Calculated properties

DFT-r2SCAN gives B2SbP [I-42d] a volume of 14.5 A^3/atom.
DFT-r2SCAN gives orthorhombic CaPd3O6 [Cmmm] a volume of 11.6 A^3/atom.
DFT-r2SCAN gives tetragonal ordered Cd0.5Zn0.5Se [P-4m2] a volume of 25.6 A^3/atom.
r²SCAN+rVV10 predicts that triclinic ordered Na0.5Li0.5VMoO6 [P-1] has a volume of 11.9 A^3/atom.
r²SCAN+U gives cupromolybdite (Cu3Mo2O9) a volume of 13.9 A^3/atom. Measurements on it find a volume of 13.74 Å³/atom (diffraction).
DFT-r2SCAN predicts that monoclinic MgTi2O5 (magnesium dititanate) [Cc] has a volume of 10.5 A^3/atom. Measurements on MgTi2O5 (Cmcm) find a volume of 11.37 Å³/atom (diffraction).
PBE0 gives triclinic ordered CaHf0.25Ti0.75SiO5 [P-1] a volume of 11.8 A^3/atom.
DFT-r2SCAN predicts that cubic Sc3ZrN3 [I-43m] has a volume of 13.3 A^3/atom.
DFT-r2SCAN gives YSc2Al9 [P-3m1] a volume of 17.7 A^3/atom.
r²SCAN+rVV10 gives trigonal Ga3Mo4TeSe10 [P321] (spin polarisation off) a volume of 23.1 A^3/atom.
r²SCAN+rVV10 predicts that orthorhombic ordered Mg0.5Zn0.5Sb [P212121] has a volume of 26.0 A^3/atom.
r²SCAN+rVV10 gives rhombohedral Y3Te4 [R-3m] a volume of 32.8 A^3/atom.